Computed values

| Formula | Symmetry | System | Method | Remark | Theoretical min. direct gap [eV] | expt. |
|---|---|---|---|---|---|---|
| WMoSe4 | - | sheet | DFT (LDA) | - | 1.580 | - |
| cubic Ba2YPaO6 | Fm-3m, no. 225 | under 2.5 GPa pressure | DFT (r2SCAN) | - | 3.952 | - |
| AgBiI4 | Imma | +1.5% shear strain between [100] and [001] | DFT-PBE | - | 1.236 | AgBiI4 (alloy, Fd-3m): smallest direct gap 1.8 eV (film, UV-vis absorption) |
| cubic MgTiO3 | Pm-3m, no. 221 | - | PBE+U | - | 2.219 | MgTiO3 (R-3): band gap 3.7 eV (298 K) |
| 4H-ZnS | - | starting from P63mc structure 2 | DFT-PBEsol | - | 2.122 | band gap 3.85 eV (4H) |
| cubic TiSiO4 | F-43m, no. 216 | under 4 GPa pressure | WC | - | 4.570 | - |
| LaYAl2O6 | R32 | - | hybrid DFT (HSE06) | - | 6.365 | - |
| KLiH2Te2 | Pm | +1.6% uniaxial strain along [001], other dimensions held | optB88-vdW | - | 2.207 | - |
| rhombohedral Ag3BSe3 | R-3c, no. 167 | - | HSEsol | - | 0.828 | - |
| trigonal Sc2GeSb2Se7 | P-3m1, no. 164 | +1.5% (0001) biaxial strain | hybrid DFT (HSE06) | - | 0.777 | - |
| ScPb2TaS6 | Fm-3m | - | DFT-PBE | - | 0.181 | - |
| AuInCl4 | C2/m | - | HSE06@PBE | - | 2.000 | - |
| monoclinic ordered Rb0.5K0.5LaS2 | C2/m, no. 12 | in the unit cell of RbKHo2S4 | DFT (r2SCAN) | - | 2.796 | - |
| tetragonal PbGeO4 | I41md, no. 109 | in the unit cell of PbSiO4 | PBE+D3(BJ) | - | 0.179 | - |
| WMo3S8 | Pmm2 | +1% biaxial strain in the (010) plane | HSE06@PBE | - | 1.979 | - |
| NaCl-type BaTe | - | uniaxial strain ∥ [111]: -4.5%, transverse dimensions constant | B3PW91 | - | 2.810 | - |
| tetragonal ordered InCaAs0.5Sb0.5 | P4mm, no. 99 | - | hybrid DFT (HSE06) | doubtful: the step to a band edge, which was taken from another method's bands, may not hold here | 0.263 | - |
| cubic Tl3PBr6 | Fm-3m, no. 225 | under 1 GPa pressure | RPBE | - | 0.404 | - |
| Mo2S3Se | P3m1 | +3% biaxial strain in the (0001) plane | GFN1-xTB (tight binding) | doubtful: it relaxed to a cell whose proportions differ from the given one's by over 8% | 0.680 | - |
| Al3InN4 | Pm-3m | at 9 GPa | HSE06@PBE | - | 5.066 | - |
| norsethite BaMgC2O6 | R-3c, no. 167 | under 12 GPa pressure | DFT-PBEsol | - | 4.188 | - |
| tetragonal Na2Zn2O3 | P43212, no. 96 | +2% (100) biaxial strain | HSE06@PBE | - | 2.899 | - |
| monoclinic Ge2SiN4 | Cc, no. 9 | applied [100]–[010] shear of +2.4% | GLLB-SC | - | 3.844 | - |
| tetragonal ordered Mg0.5Cd0.5Te | I-42d, no. 122 | +1% uniaxial strain parallel to [001] | PBE0 | - | 3.019 | - |
| 2H-SnS2 | - | +1% uniaxial strain parallel to [1-100] | hybrid DFT (HSE06) | - | 2.352 | unstrained SnS2 (CdI2 type (C6), P-3m1): smallest direct gap 2.88 eV (direct transition, optical absorption) |
| rhombohedral Ca2PI | R-3m, no. 166 | +2.4% uniaxial strain parallel to [11-20] | PBE+D3 | - | 1.858 | - |
| trigonal Cd5ZnS2Se4 | P3m1, no. 156 | - | PBE0@PBE | - | 2.263 | - |
| Pb4SSe2Te | C2/m | -1% uniaxial strain along [010] | LDA (VWN) | - | 0.296 | - |
| rhombohedral MgGeSi2O6 | R3, no. 146 | - | hybrid DFT (HSE06) | - | 4.587 | - |
| tetragonal SeCrO6 | P4cc, no. 103 | under 2.5 GPa pressure | DFT-PBEsol | - | 0.497 | - |
| rock-salt GaN | Fm-3m | - | DFT-PBE | - | 2.235 | GaN (P63mc): band gap 3.34 eV |
| orthorhombic Ca2TiSnO6 | Pmm2, no. 25 | - | GW (G0W0 from PBE) | - | 4.974 | - |